First-principles data

With evGW@r2SCAN, we obtain for K<sub>3</sub>GeSe<sub>3</sub> (C2/m) (under biaxial strain of -3.6% in the (010) plane, other dimensions fixed) a calculated band gap of 4.21 eV.

Calculations on SrCo<sub>3</sub>Ga<sub>2</sub> (P6/mmm) with HSE yield a calculated band gap of 0.00 eV.

Calculations on beta-InSe (P6<sub>3</sub>/mmc) ([11-20] axis strained by +1%, remaining dimensions unchanged) with PET-OMAD-S+D3(BJ) (machine-learned potential) yield a lowest optical phonon at the zone centre (negative if imaginary) of 20.23 cm⁻¹.

With optPBE-vdW, we obtain for TaNbWMo (I4/mmm) (biaxially strained by -1% in the (001) plane) a volume of 16.8 Å³ per atom.

Calculations on Pt<sub>8</sub>Pd<sub>2</sub>ZnHg (I4/mmm) (at the lattice parameters of Pt<sub>8</sub>Ni<sub>2</sub>ZnHg) with GGA-PBEsol (remark: without LO-TO splitting) yield a highest zone-center phonon frequency of 235 cm⁻¹.

Calculations on Pb<sub>3</sub>ZnSSe<sub>3</sub> (Amm2) with PET-OMAD-S (machine-learned potential) yield a formation energy of -0.48 eV per atom.

Calculations on PbSTe (P6<sub>3</sub>mc) with PET-OMAD-S (machine-learned potential) (remark: doubtful: it includes the strain energy of another functional's geometry) yield a formation energy of -0.01 eV per atom.

Calculations on TaSi5C6 (P3m1) with MS-B86bl yield a formation energy of -0.12 eV per atom.

Calculations on Sr<sub>4</sub>Po<sub>3</sub>S (Pm-3m) with r²SCAN yield a mean electron effective mass of 0.36 electron masses.

Calculations on NbMnFeSn (F-43m) with DFT-LDA yield a longitudinal speed of sound in a polycrystal of 6.271 km/s, a transverse speed of sound in a polycrystal of 3.381 km/s and an elastic Debye temperature of 470.7 K.

With HISS, we obtain for CsKH<sub>2</sub>S<sub>2</sub> (Pm) (biaxially strained by +2% in the (100) plane) a calculated smallest direct gap of 4.540 eV.

With HSE, we obtain for Ti<sub>2</sub>RhPtGa<sub>2</sub> (P-6m2) (under biaxial strain of +2.4% in the (0001) plane, other dimensions fixed) a density of states within about 0.2 eV of the Fermi level of 0.352 states/eV per atom, an energy relative to the unstrained cell of 22.68 meV/atom and a mean in-plane stress, positive in tension of 9.767 GPa.

Calculations on gamma′-Ni<sub>3</sub>Al (under biaxial strain of +3.6% in the (110) plane, other dimensions fixed) with SOGGA yield a lowest optical phonon at the zone centre (negative if imaginary) of 188.5 cm⁻¹.

Calculations on TaW<sub>2</sub>Ru (F-43m) with vdW-DF (remark: doubtful) yield a mean Fermi velocity of 3.827 10⁵ m/s.

Calculations on BiNbO<sub>4</sub> (Pbcn) (at the lattice parameters of BiVO<sub>4</sub>) with r²SCAN (remark: without LO-TO splitting) yield a highest zone-center phonon frequency of 780 cm⁻¹. Experimentally, unstrained BiNbO4 (Pnna) has a highest zone-centre phonon of 894 cm⁻¹ (powder, Raman scattering at room temperature).

Calculations on L10 AuCu (P4/mmm) with AM05 yield a lowest optical phonon at the zone centre (negative if imaginary) of 143.2 cm⁻¹.